Calculated properties

At the G0W0 with spin-orbit coupling level, Cs2BeSiH6 in P3m1, trigonal shows a theoretical bandgap of 5.6 eV. At the QSGW level, Hg2Zn2TeSe3 in C2 shows a theoretical bandgap of 1.3 eV. According to HSE, NiNb3F18 (nickel niobium fluoride) in P321, trigonal has a theoretical bandgap of 3.3 eV. At the r²SCAN level, intermetallic Co8Ir15Zn9 in P-6m2, hexagonal shows a theoretical bandgap of 0.0 eV. At the HSE level, Cs2SnSe3 (cesium tin selenide) in C2/m, monoclinic shows a theoretical bandgap of 2.8 eV. At the HSE level, PbAs2O6 in P-31m, trigonal shows a theoretical bandgap of 4.0 eV. According to HSE, LiGaSe2 in Pna21 has a theoretical bandgap of 3.2 eV. When it is measured, the band gap is 3.66 eV (at 80 K, from the optical absorption edge, on a single crystal). At the HSE level, Bi3Ga5O12 (bismuth gallium oxide) in R3c, rhombohedral shows a theoretical bandgap of 4.2 eV. According to HSE, AlSi4C4N in Pmc2_1, orthorhombic has a theoretical bandgap of 3.3 eV. According to HSE, Tl11Sr12AuBr24Cl12 in Imm2, orthorhombic has a theoretical bandgap of 4.4 eV. According to DD-r2SCANH with spin-orbit coupling, Na3AuO2 in Ibam has a theoretical bandgap of 3.3 eV. According to HSE, La3InSe6 (lanthanum indium selenide) in P2_12_12, orthorhombic has a theoretical bandgap of 1.4 eV. At the r²SCAN level, Bi2Hf31Ti11O88 in P1 shows a theoretical bandgap of 1.0 eV. According to r²SCAN, W9Ru2PtC8 (tungsten ruthenium platinum carbide) in P-6m2, hexagonal has a theoretical bandgap of 0.0 eV. At the r²SCAN level, intermetallic Mn15Co21Zn2 in P-1, triclinic shows a theoretical bandgap of 0.0 eV. At the HSE level, BeGaSiN3 in C222 shows a theoretical bandgap of 4.7 eV. According to HSE, Y2TcO5 (yttrium technetium oxide) in I4/m, tetragonal has a theoretical bandgap of 1.9 eV. According to HSE, Ag2HgSiTe2Se2 in C2, monoclinic has a theoretical bandgap of 1.0 eV. At the HSE level, NaHgZn2InTe5 in P2_12_12_1, orthorhombic shows a theoretical bandgap of 1.4 eV. At the G0W0 with spin-orbit coupling level, Mg4Sn2Te3I6 in P-3m1, trigonal shows a theoretical bandgap of 0.8 eV. At the HSE level, Hf3SnO2(AsO4)4 in Cm shows a theoretical bandgap of 5.1 eV. At the HSE level, pyrochlore Tm2Ti2O7 (remark: 4f levels left out) shows a theoretical bandgap of 4.5 eV. At the HSE level, Ni8In4TaTe8 (nickel indium tantalum telluride) in P6_3/mmc, hexagonal shows a theoretical bandgap of 0.0 eV. At the HSE level, Na4CaSc(PO4)3 in R3c, rhombohedral shows a theoretical bandgap of 6.3 eV.